Crystal	Symmetry	Functional	Volume [Å³ per atom]	experiment
RbAlO2	Fd-3m, No. 227	PET-OMAD-S (machine-learned potential)	16	volume 15.47 Å³/atom (diffraction)
LuMo2Fe10	Immm	DFT-PBE	13	-